crystal & space group & case & theory & remark & result & experimental value \\
\hline
orthorhombic Hf$_4$CN$_3$ & Pmmm & - & GGA-PBEsol & - & energy of formation -1.70 eV per atom & - \\
trigonal Na$_3$Ba$_2$NbP$_4$ & P$\bar{3}$m1 & - & HSE & - & volume 27.7 Å³ per atom & - \\
hexagonal potassium hexafluoronickelate & P6$_3$mc & temperature: 300 & r²SCAN & - & lattice thermal conductivity in its best direction at 300 K by the Boltzmann equation in r2SCAN 1.00 W/(m K); mean lattice thermal conductivity with one isotope of each element at 300 K by the Boltzmann equation in r2SCAN 0.94 W/(m K); share of the heat-carrying phonons' scattering that is by four-phonon collisions at 300 K by the Boltzmann equation in r2SCAN 20.0 %; free path beyond which half of the heat is carried at 300 K by the Boltzmann equation in r2SCAN 6.5 nm; lattice thermal conductivity along a at 300 K by the Boltzmann equation in r2SCAN 1.00 W/(m K); lattice thermal conductivity along b at 300 K by the Boltzmann equation in r2SCAN 1.00 W/(m K) & - \\
tetragonal PdAgAu$_2$ & P4/mmm & spin-orbit: if heavy & Ziman's formula (on r²SCAN's electron-phonon coupling, with PBEsol's spin-orbit correction) & - & rise of the phonon-limited resistivity with temperature at 300 K in r2SCAN, with any correction for spin-orbit coupling 0.347 % per K & - \\
hexagonal VMoMn$_2$Si$_2$ & P$\bar{6}$2m & - & r²SCAN, at 300 K with vibrations & - & volume at 300 K with vibrations by r2SCAN 13.26 Å³ per atom & - \\
trigonal Sr$_3$Mg$_3$Pt$_5$TiO$_{18}$ & P312 & - & r²SCAN & - & volume 13.9 Å³ per atom & - \\
cubic La$_8$BiP$_6$S & Fm$\bar{3}$m & - & GGA-PBEsol & - & density 5.82 g/cm³; energy above competing phases 49 meV/atom; states at Fermi level 0.19 per eV per atom & - \\
AgAlP2Se3S3 & P-3 & - & HSE06+D3 & relaxed again to a c axis 14% shorter than its try's & highest vibration at Γ, without the longitudinal shift, in HSE06 567 cm⁻¹; share of the strongest infrared line in the strength of all, in HSE06 25 %; strength of the strongest infrared line in HSE06 741 km/mol per formula unit; strength per volume of all the infrared lines in HSE06 14.10 km/mol per Å³ & - \\
orthorhombic hafnium dioxide & Pbcn & - & r²SCAN & - & density 9.51 g/cm³; energy above competing phases 27 meV/atom; cohesive energy 7.79 eV/atom & HfO2 (monoclinic, P21/c): cohesive energy = 7.81 eV per atom (atomization enthalpy at 298 K, thermochemical cycle); HfO2 (tetragonal, P42/nmc): density = 10.1 g/cm³ \\
orthorhombic SnNb$_2$O$_5$F & Pmm2 & - & r²SCAN & - & shear modulus 54 GPa; Young's modulus 145 GPa & - \\
rhombohedral germanium monoselenide & R3m & temperature: 600, bands: hse06, carriers: holes, doping: 19 & r²SCAN's bands fitted to HSE06's (with spin-orbit coupling) & - & band gap of the bands used, in HSE06 with spin-orbit coupling 0.59 eV & - \\
rhombohedral BiInSe$_2$ & R$\bar{3}$m & - & r²SCAN & - & bulk modulus 38 GPa & - \\
monoclinic SrZn$_2$(AsO$_4$)$_2$ & P2$_1$/c & - & r²SCAN & - & free path beyond which half of the heat is carried at 300 K by the Boltzmann equation in r2SCAN 17.1 nm; share of the heat-carrying phonons' scattering that is by four-phonon collisions at 300 K by the Boltzmann equation in r2SCAN 28.8 % & - \\
cubic La$_8$BiS$_7$ & Fm$\bar{3}$m & - & r²SCAN & - & energy of formation -2.25 eV per atom & - \\
(10$\bar{1}$4) rhombohedral NaScS$_2$ surface & R$\bar{3}$m & - & r²SCAN+rVV10 & - & ionization potential 5.47 eV & - \\
(1 1 2) monoclinic oxygen monofluoride surface & C2/c & - & r²SCAN+rVV10 & - & surface energy 0.12 J/m² & - \\
triclinic TlW$_2$SbO$_8$ & P$\bar{1}$ & - & r²SCAN & - & volume 15.7 Å³ per atom & - \\
LaCuW2O8 & P-1 & - & r²SCAN & - & energy of formation -2.47 eV per atom & - \\
(1 0 0) orthorhombic Sb$_2$SiO$_5$ surface & Cmc2$_1$ & - & r²SCAN+rVV10 & - & surface energy 0.57 J/m² & - \\
cubic boric oxide & Ia$\bar{3}$ & - & r²SCAN & - & shear modulus 3 GPa; Young's modulus 7 GPa & B2O3 (amorphous): Young's modulus = 17.5 GPa; B2O3 (amorphous, glass): shear modulus = 6.55 GPa (298 K) \\
hexagonal dilithium telluride & P6$_3$/mmc & - & r²SCAN+D4 & - & volume 22.9 Å³ per atom & Li2Te (Fm-3m): volume = 22.93 Å³/atom (diffraction) \\
monoclinic TiV$_5$N$_3$ & Cm & - & r²SCAN & - & net moment 0.00 μB per atom & - \\
orthorhombic CoGeTe & Pbca & temperature: 600, bands: hse06, doping: 21 & Boltzmann transport at a constant relaxation time (r²SCAN's bands fitted to HSE06's, with spin-orbit coupling) & - & Seebeck coefficient with 10²¹ holes per cm³ at 600 K from the bands alone 74 μV/K; conductivity mass with 10²¹ holes per cm³ at 600 K 0.95 mₑ; complexity factor with 10²¹ holes per cm³ at 600 K 1.5; peak power factor with holes at 600 K for 10 fs 19.9 μW/(cm K²); peak power factor with holes at 600 K for 10 fs along the best axis 25.5 μW/(cm K²); ratio of the best axis's peak power factor with holes at 600 K to the worst axis's at that doping 1.5 & - \\
Zn3NiTi2O9 & P3c1 & (01-12) surface, no spin & r²SCAN & may be polar & surface energy 1.32 J/m² & - \\
orthorhombic CaCu$_4$P$_2$ & Cmmm & - & r²SCAN, from the Fermi surface & - & mean plasma frequency 4.60 eV & - \\
monoclinic Li$_2$CrF$_4$ & C2/m & - & r²SCAN+U & - & net moment 0.00 μB per atom & - \\
tetragonal RuIn$_3$ & P4$_2$/mnm & - & DD-r²SCANH with spin-orbit coupling & - & excess of the least direct gap over the band gap by DD-r2SCANH 0.43 eV & - \\
rhombohedral MgMo$_3$Te$_4$I$_4$ & R3m & - & HSE & - & calculated least direct gap 1.17 eV & - \\
triclinic PdPtS$_3$ & P$\bar{1}$ & - & r²SCAN+rVV10 & - & density 6.36 g/cm³; cohesive energy 4.22 eV/atom; states at Fermi level 0.204 per eV per atom & - \\
AgHgZnInSeS3 & P1 & - & r²SCAN & - & energy of formation -0.57 eV per atom & - \\
CaMg4PdCd & Cmcm & - & r²SCAN & - & energy of formation -0.31 eV per atom & - \\
(0 1 0) orthorhombic Lu$_2$SnS$_5$ surface & Imm2 & - & r²SCAN & may be polar & surface energy 1.15 J/m² & - \\